Calculations on C₁₂H₁₂S₄ (space group #14) with rVV10 (remark: doubtful: the cell isn't fully relaxed) yield a volume of 10.1 Å³ per atom. In the lab, C12H12S4 (P21/c) shows a volume of 10.66 Å³/atom (296 K, diffraction).